PBE predicts that ScGaAl2As4 in P4/mmm has a density of states within about 0.2 eV of the Fermi level of 0.335 states/eV per atom.
r2SCAN gives ordered AlSb0.25As0.75 in No. 38 an energy of formation of -0.5 eV/atom.
PBEsol+D3(BJ) gives SnMgO2 in P4mm (remark: doubtful: it includes the strain energy of another functional's geometry) an energy of formation of -1.8 eV/atom.
PBE gives CsCl-type CuY an elastic constant C44 of 36.18 GPa, a Poisson's ratio (Hill average) of 0.281, a longitudinal speed of sound in a polycrystal of 4.405 km/s, a transverse speed of sound in a polycrystal of 2.433 km/s and an elastic Debye temperature of 291.7 K. In the lab, it shows a C44 of 31.9 GPa and a Poisson's ratio of 0.3 (from measured elastic constants). In the lab, CuY (Pnma) shows a Debye temperature of 260 K (calorimetric, calorimetry 2-80 K).
PBE predicts that ordered GaP0.75As0.25 in No. 38 has a lattice constant a of 3.937 Å, a lattice constant b of 7.871 Å, a lattice constant c of 11.12 Å, a density of 4.306 g/cm³, a mean distance to the nearest neighbour of 2.395 Å and a shortest distance from As to its first shell of neighbours of 2.443 Å.
r2SCAN gives Co4NiSi10 in R-3m (+2.4% biaxial strain in the (10-10) plane, other dimensions held) a density of states within about 0.4 eV of the Fermi level of 0.281 states/eV per atom, an energy relative to the unstrained cell of 19.00 meV/atom and a mean in-plane stress, positive in tension of 9.504 GPa.
PBE gives ordered Si0.5Ge0.5 in No. 12 ((100) in-plane biaxial strain of +1.5%) a calculated smallest direct gap of 0.393 eV.
GFN1-xTB (tight binding) gives SnSi3Ge4 in P-43m (+2% biaxial strain in the (001) plane, other dimensions held) a lowest optical phonon at the zone centre (negative if imaginary) of 60.25 cm⁻¹.
PBE gives TaNbP2 in Imm2 (-2.4% biaxial strain in the (010) plane) a longest distance from Ta to its first shell of neighbours of 2.529 Å and a strain normal to the (010) plane of 2.170 %.
PBEsol predicts that Zr3Si4C3Ge4 in No. 160 (remark: doubtful: it includes the strain energy of another functional's geometry) has an energy of formation of 0.2 eV/atom.
PBEsol predicts that LaBiAl2O6 in R32 has a volume of 11 Å³/atom.
PBE+D3(BJ) gives trigonal Te (at 4.5 GPa) (remark: without LO-TO splitting) a top optical phonon of 131 cm-1. Experiment gives Te (crystalline tellurium (helical chains), P3121) at ambient pressure a highest zone-centre phonon of 144 cm⁻¹ (Raman spectroscopy).
r2SCAN gives B3V3N8 in No. 174 (-1.5% [1-100] uniaxial strain) a mean transverse strain of 0.527 %.
PBE gives Ti2ZrMoSi4 in Pm (-3% uniaxial strain along [001]) a volume of 15 Å³/atom.
MACE-MPA-0 (machine-learned potential) gives famatinite Ga0.75Al0.25As (+2% [100] uniaxial strain) a volume of 24 Å³/atom.
PBEsol gives AlZrB4 in No. 47 an energy of formation of -0.5 eV/atom.
PBEsol predicts that Li4CuAsF3 in P6/mmm (+1.5% uniaxial strain along [0001]) has a density of states within about 0.2 eV of the Fermi level of 0.451 states/eV per atom and an energy relative to the unstrained cell of 0.745 meV/atom.
HSE06@PBE predicts that GaAlO3 in R32 (+0.5% biaxial strain in the (0001) plane) has a calculated smallest direct gap of 5.848 eV. Measurements on GaAlO3 (alloy, R-3c) find a band gap of 6.45 eV (film, XPS energy-loss onset).
rev-vdW-DF2 gives VSiCSn in No. 156 a volume of 16 Å³/atom.
r2SCAN predicts that PbS in No. 63 has a hole mass (harmonic mean over directions) of 0.226 m_e. Experimentally, PbS (halite, Fm-3m) has a hole mass of 0.1 m_e (density-of-states).
LDA gives Cu3S2Se in No. 187 a density of states within about 0.4 eV of the Fermi level of 0.299 states/eV per atom.
PBEsol gives NiPdBaAs2 in No. 119 ((110) in-plane biaxial strain of -1%) a density of states within about 0.2 eV of the Fermi level of 0.687 states/eV per atom, an energy relative to the unstrained cell of 0.679 meV/atom and a mean in-plane stress, positive in tension of -0.689 GPa.
LDA gives Fe2CoNi in P4/mmm a lattice constant a of 2.414 Å, a lattice constant c of 6.888 Å, a density of 9.489 g/cm³, a mean distance to the nearest neighbour of 2.404 Å, a shortest distance from Co to its first shell of neighbours of 2.400 Å and a longest distance from Co to its first shell of neighbours of 2.414 Å.
r2SCAN predicts that TaHfN2 in No. 164 (remark: doubtful: it includes the strain energy of another functional's geometry) has an energy of formation of -1.2 eV/atom.